DFT results

Compound	Symmetry	System	Functional	Volume [A^3/atom]	experiment
Ba2RuAu	R3m	-	r²SCAN	39.0	-
AuIn8Sc2	P4/mmm, no. 123	-	PBEsol	22.5	-
C8NbSi4TaW2	Cm, no. 8	-	PBEsol	11.8	-
Pb2U	Cmmm, no. 65	-	PET-OMat-S (machine-learned potential)	28.2	-
Si5CSn4	R3m	+0.5% biaxial strain in the (11-20) plane	r²SCAN	23.7	-
Co4Fe3Ni	P-4m2, no. 115	-	PBEsol	10.7	-
GST124	R-3m, no. 166	(0001) biaxial strain, ε = +4.5%	PBEsol	29.4	-
C6H8O5	P2/c, no. 13	1 GPa	r2SCAN+D3(BJ)	7.7	C6H8O5 (P2/c) at ambient pressure: volume 8.54 Å³/atom (203 K, diffraction)